Simulation summary

Crystal; Symmetry; Case; Theory; Remark; Result; lab value
rhombohedral BaTiO3; R3m; -1.5% uniaxial strain along [0001]; PBEsol0; -; calculated Eg 4.66 eV; unstrained BaTiO3 (tetragonal, P4mm): band gap 3.3 eV
RuCoIrSi6; I4mm; -; PET-OMat-S (machine-learned potential); -; formation energy per atom -0.40 eV atom⁻¹; -
Pt3Ge2; Cmcm; +2.4% uniaxial strain along [010]; PBEsol; -; "d_max from Pt to its first coordination shell 2.961 Å; average transverse strain -0.912 %"; -
Sn4C3Ge; R3m; -; rev-vdW-DF2; -; formation energy per atom 0.75 eV atom⁻¹; -
Cd2AsCl; R3m; -; PBE+D3(BJ); -; frequency of the lowest Γ-point optical mode (negative values denote imaginary frequencies) 26.77 1/cm; -
fcc Fe; Fm-3m; -; PBE; not the ground state; "mean carrier speed at the Fermi energy 3.755 10⁵ m/s; spin polarization near EF 15.23 %; Voigt–Reuss–Hill shear modulus 139.2 GPa; Young's modulus (Voigt–Reuss–Hill average) 342.2 GPa; elastic stiffness coefficient c11 334.8 GPa; elastic stiffness coefficient c12 148.1 GPa"; "Young's modulus 120 GPa (austenite (fcc), 1185 K, dynamic technique), C11 154 GPa (fcc, 1428 K), C12 122 GPa (fcc, 1428 K); Fe (Im-3m): shear modulus 80.26 GPa (298 K, 99.9% Fe)"
ordered Mg0.5Zn0.5O; P3m1; +1% biaxial strain in the (0001) plane; PBEsol; -; low-frequency dielectric constant 7.8; -
manganese bismuth (MnBi); P6_3/mmc; -2.25% biaxial strain in the (11-20) plane, other dimensions held; PET-OMat-S (machine-learned potential); -; "strain energy 12.04 meV atom⁻¹; mean in-plane stress σ∥ (positive = tensile) -3.758 GPa"; -
ordered InP0.5Sb0.5; P-4m2; -; PBE; -; bulk modulus B 46 GPa; -
cubic nickel oxide; -; +1.6% biaxial strain in the (110) plane; PBE; not the ground state; "mean density of states in a window of roughly ±0.2 eV centred on EF 0.506 states/eV per atom; mean carrier speed at the Fermi energy 2.766 10⁵ m/s; spin polarization near EF 9.09 %; maximum site-projected spin moment 1.492 Bohr magnetons"; unstrained NiO (Fm-3m): ordered moment 2 μB (for Ni, bulk)
Hg3SSe2; P-3m1; on the lattice of Cd3SSe2; r2SCAN+D4; doubtful; mean density of states in a window of roughly ±0.2 eV centred on EF 0.416 states/eV per atom; -
Ag3Zn3CdSn; Pmm2; +1.6% biaxial strain in the (100) plane; PBEsol; -; "d_max from Sn to its first coordination shell 3.356 Å; relative change in the (100) interplanar spacing -2.527 %"; -
ordered TiCoGe0.5Si0.5; P-6; +3% uniaxial strain along [0001]; r²SCAN; -; "mean density of states in a window of roughly ±0.4 eV centred on EF 0.650 states/eV per atom; strain energy 7.346 meV atom⁻¹; uniaxial stress (+ tensile, − compressive) 6.385 GPa"; -
HfZrN2O; Cm; -; r²SCAN; -; "length of lattice vector a 13.69 Å; lattice parameter b 3.265 Å; unit-cell parameter c 8.175 Å; ρ 8.707 g/cm3; mean NN distance 2.125 Å; cell angle beta (conventional cell) 100.6 deg"; -
ordered GaSe0.25S0.75; -; two-dimensional (2D) nanosheet, +1.6% uniaxial strain in its plane, at right angles to a shortest lattice vector; r²SCAN; -; CBM effective mass 0.21 m_0; -
FeNiB2; I-4m2; -; vdW-DF-C09; -; "mean density of states in a window of roughly ±0.2 eV centred on EF 0.632 states/eV per atom; spin polarization near EF -45.20 %; maximum site-projected spin moment 1.093 Bohr magnetons"; -
ordered W0.75Mo0.25S2; Imm2; +2% uniaxial strain along [100]; PBE+D3(BJ); -; cell volume per atom 17.6 Å^3/atom; -
SrCaTa2O6; Imm2; -2.4% biaxial strain in the (001) plane; LDA; -; mean density of states in a window of roughly ±0.2 eV centred on EF 0.272 states/eV per atom; -
ScIn2Sb2As; P-6m2; -; PBE+D3(BJ); -; formation energy per atom -0.15 eV atom⁻¹; -
bismuth antimonate (BiSbO4); P-4m2; at 10 GPa; optB88-vdW; -; mean density of states in a window of roughly ±0.2 eV centred on EF 0.225 states/eV per atom; -
cubic titanium disulfide; -; +0.75% biaxial strain in the (001) plane; PBE; -; frequency of the lowest Γ-point optical mode (negative values denote imaginary frequencies) -83.29 1/cm; -
La2NiTiO6; P4/mmm; at 6 GPa; PBEsol; -; "length of lattice vector a 3.845 Å; unit-cell parameter c 7.569 Å; ρ 7.129 g/cm3; mean NN distance 2.045 Å"; -
distrontium ruthenate (Sr2RuO4); Fmmm; -; WC; -; mean density of states in a window of roughly ±0.4 eV centred on EF 0.478 states/eV per atom; -
RhCu3; Cmmm; -; PBEsol; -; cell volume per atom 12.0 Å^3/atom; -
Li2AuGa; F-43m; -; SevenNet-l3i5 (machine-learned potential); without LO-TO splitting; highest optical phonon frequency at Γ 363 1/cm; -
ordered Ta0.5Nb0.5Bi; Imm2; -; PBEsol; -; cell volume per atom 22.3 Å^3/atom; -
EuTiO3; Pm-3m; +1% uniaxial strain along [110]; PBE; -; magnetic moment per atom 1.37 Bohr magnetons per atom; unstrained EuTiO3 (perovskite, slightly tetragonal at low temperature, I4/mcm): saturation moment per atom 1.346 μB (powder, SQUID magnetometry)
VTi2C2N; P-3m1; -; TPSS; doubtful: it includes the strain energy of another functional's geometry; formation energy per atom -1.16 eV atom⁻¹; -
zirconium disulfide (ZrS2); -; two-dimensional (2D) nanosheet, +1.5% biaxial strain in its plane; LDA; without LO-TO splitting; highest optical phonon frequency at Γ 334 1/cm; -
WMo5; P2/m; -; BLYP; -; mean density of states in a window of roughly ±0.2 eV centred on EF 0.613 states/eV per atom; -
TaNbCN; P3m1; -; PET-OMat-S (machine-learned potential); -; bulk modulus B 306 GPa; -
Cs3AgO; P6_3/mmc; -2% biaxial strain in the (10-10) plane; HSE06@PBE; -; calculated Eg 2.50 eV; -